Computed values

Cd2SiGeAs4 [I-4, No. 82]
functional: DFT (LDA)
K_0: 68 GPa

NaNCO [R3m, No. 160]
functional: SevenNet-0 (machine-learned potential)
enthalpy of formation: -1.02 eV atom⁻¹
lab value: formation enthalpy = -405 kJ/mol (298.15 K, critically evaluated thermochemical data)

CsCl-type LaZn [Pm-3m, No. 221]
functional: DFT (PBE)
density of states N(E) averaged over approximately E_F ± 0.4 eV: 1.002 states/eV per atom
Voigt–Reuss–Hill shear modulus: 24.98 GPa
Young's modulus E in the Hill approximation: 63.58 GPa
elastic constant C11: 67.54 GPa
elastic constant C12: 36.18 GPa
elastic constant C44: 34.13 GPa

SnSi2HfO8 [Pmmm, No. 47]
functional: DFT (PBEsol)
electron effective mass m*: 0.46 m_0

CdCoC2O6 [R-3, No. 148]
functional: LDA+U
maximum local spin moment: 2.636 μ_B

IrO2 [P42/mnm], (001) surface, 7.9 Å film
functional: DFT (PBEsol)
surface energy per unit area: 2.83 J/m²

hexagonal gadolinium oxide(0001) surface [P-3m1, No. 164], 11.7 Å slab
functional: DFT (r2SCAN)
electron affinity χ: 1.98 eV
lab value: Gd2O3 (Ia-3): electron affinity = 2.5 eV

PdNiGe(100) surface [Pmn2_1, No. 31], 5.8 Å slab
functional: DFT (PBEsol)
density of states N(E) averaged over approximately E_F ± 0.2 eV: 0.625 states/eV per atom

SrCeO3 [P3m1], (11-20) surface, 9.6 Å film
functional: hybrid DFT (HSE06)
theoretical band gap: 3.57 eV

orthorhombic platinum monogermanide(010) surface, 5.6 Å slab
functional: DFT (PBEsol)
surface energy per unit area: 1.39 J/m²

InGa5N6 [P1, No. 1], neutral gallium-site vacancy (V_Ga) (site 2 of 5), supercell of 24 atoms
functional: DFT (r2SCAN)
total magnetic moment per cell: 3.002 μ_B
maximum local spin moment: 0.555 μ_B

YSc7In4N12 [I4mm, No. 107]
functional: r2SCAN+rVV10
electron effective mass m*: 0.29 m_0

hcp palladium(10-10) surface [P6_3/mmc, No. 194], 18.8 Å slab
functional: DFT (PBEsol)
surface energy per unit area: 1.68 J/m²
lab value: Pd (fcc, Fm-3m): mean surface energy = 2.1 J/m²

silver(II,III) oxide [P2_1/c, No. 14]
functional: DFT (PBEsol)
unit cell dimension a: 3.611 Å
b-axis lattice constant: 9.169 Å
c lattice constant: 5.620 Å
mass per unit volume: 7.145 g/cm^3
mean distance to the closest neighbouring atom: 2.027 Å
conventional unit cell angle β: 104.5 °
lab value: a = 3.579, b = 9.208, c = 5.677 Å (X-ray diffraction, on the paper's own axes)

zincblende gallium phosphide, substitutional lead impurity at the gallium site (Pb_Ga), 1/16 substitution
functional: DFT (PBE)
ΔE_sub: 2.34 eV

MnPTe3, freestanding sheet
functional: DFT (LDA)
magnetic moment per atom: 0.84 μB per atom

niobium nitride(110) surface [I4_1md, No. 109], 13.4 Å slab
functional: DFT (r2SCAN)
VBM depth below vacuum: 2.95 eV

zincblende gallium arsenide
functional: DFT (PBE)
unit cell dimension a: 5.748 Å
mass per unit volume: 5.059 g/cm^3
mean distance to the closest neighbouring atom: 2.489 Å
average distance between As and its 4 nearest neighbours: 2.489 Å
lab value: a = 5.653 Å (single crystal, n-type, net donors 1e16 cm-3), density = 5.32 g/cm³ (cubic, 298 K)

PbGeSSe(100) surface [Pmn2_1, No. 31], 6.0 Å slab
functional: DFT (PBEsol)
remark: doubtful: the cell's symmetry or starting geometry may have kept it from a lower structure
surface energy per unit area: 0.44 J/m²

CoNi2Si6(10-10) surface [P-3m1, No. 164], 9.9 Å slab
functional: DFT (PBE)
E_vac − E_F: 4.78 eV

Mg2Zn2S3Se [P3m1, No. 156]
functional: HSE06+D3(BJ)-ATM
theoretical largest spacing between adjacent energy levels near the Fermi level: 3.018 eV
theoretical energy gap between occupied and unoccupied states: 3.018 eV

Mg2GeO4 [P-3m1], neutral Mg vacancy (site 2 of 2), 28-atom cell
functional: DFT (PBEsol)
total magnetic moment per cell: 2 μ_B
maximum local spin moment: 0.199 μ_B

Tl2ClBr(11-20) surface [R-3m, No. 166], 4.5 Å slab
functional: vdW-DF-C09
theoretical minimum vertical band gap: 3.791 eV

Ta2V3Mn [R-3m], neutral Ta vacancy, 24-atom cell, from the pure elements
functional: PET-OMat-S (machine-learned potential)
formation energy: 4.78 eV